{"formula": "Te", "sg": "Pm-3m", "case": "-3% uniaxial deformation along [110]", "xc": "WC+SOC", "density of electronic states g(E) within roughly 0.2 eV on either side of the Fermi level [states/eV per atom]": 0.579, "mean magnitude of the group velocity on the Fermi surface [10⁵ m/s]": 14.16}
{"formula": "CSi7", "sg": "R3m", "xc": "GFN1-xTB (tight binding)", "density of electronic states g(E) within roughly 0.2 eV on either side of the Fermi level [states/eV per atom]": 0.060}
{"formula": "PtWS4", "sg": "P2/m", "case": "P = 0.5 GPa", "xc": "rVV10", "density of electronic states g(E) within roughly 0.2 eV on either side of the Fermi level [states/eV per atom]": 0.483}
{"formula": "MoWTe4", "case": "freestanding sheet", "xc": "DFT-PBEsol", "remark": "doubtful", "density of electronic states g(E) within roughly 0.2 eV on either side of the Fermi level [states/eV per atom]": 0.185}
{"formula": "hexagonal close-packed Ru", "xc": "DFT-PBEsol", "density of electronic states g(E) within roughly 0.2 eV on either side of the Fermi level [states/eV per atom]": 0.791, "mean magnitude of the group velocity on the Fermi surface [10⁵ m/s]": 6.625, "direction-averaged ω_p [eV]": 8.878, "intraband plasma frequency ω_p (E ∥ ab) [eV]": 8.561, "unscreened plasma frequency along c [eV]": 9.482, "product of resistivity and electron mean free path, averaged over directions [10⁻¹⁶ Ω m²]": 4.612, "observed": "Ru (P63/mmc): product of resistivity and mean free path = 5.06 10⁻¹⁶ Ω m² (film, by Fuchs' model, Fuchs-Sondheimer fit of resistivity against thickness)"}
{"formula": "Co2Pd", "sg": "I4/mcm", "xc": "DFT-PBEsol", "remark": "doubtful", "density of electronic states g(E) within roughly 0.2 eV on either side of the Fermi level [states/eV per atom]": 1.224}
{"formula": "Ni3Zn3Pb2", "sg": "Pmm2", "xc": "DFT-PBE", "density of electronic states g(E) within roughly 0.2 eV on either side of the Fermi level [states/eV per atom]": 0.574}
{"formula": "Nb2PdS3Se3", "case": "freestanding sheet, biaxial strain ε_∥ = +4.8%", "xc": "DFT-PBEsol", "density of electronic states g(E) within roughly 0.2 eV on either side of the Fermi level [states/eV per atom]": 0.148, "ΔE vs. the undeformed cell [meV per atom]": 44.33, "average in-plane stress σ_2D (+ tensile, − compressive) [N/m]": 4.276}
{"formula": "SnSeTe", "case": "freestanding sheet, at the lattice parameters of MoSeTe", "xc": "DFT (r2SCAN)", "density of electronic states g(E) within roughly 0.2 eV on either side of the Fermi level [states/eV per atom]": 0.413}
{"formula": "NbTaCN", "sg": "P4/mmm", "case": "under biaxial strain of +2.4% in the (001) plane", "xc": "DFT (r2SCAN)", "density of electronic states g(E) within roughly 0.2 eV on either side of the Fermi level [states/eV per atom]": 0.404, "mean magnitude of the group velocity on the Fermi surface [10⁵ m/s]": 8.822, "ΔE vs. the undeformed cell [meV per atom]": 29.07, "mean biaxial stress (tension positive) [GPa]": 16.88}
{"formula": "SnGe9", "sg": "Imm2", "case": "at 2 GPa", "xc": "PBE+D3", "remark": "doubtful", "density of electronic states g(E) within roughly 0.2 eV on either side of the Fermi level [states/eV per atom]": 0.028}
{"formula": "ZrTi2CaO6", "sg": "Fm-3m", "xc": "DFT (LDA)", "density of electronic states g(E) within roughly 0.2 eV on either side of the Fermi level [states/eV per atom]": 0.521}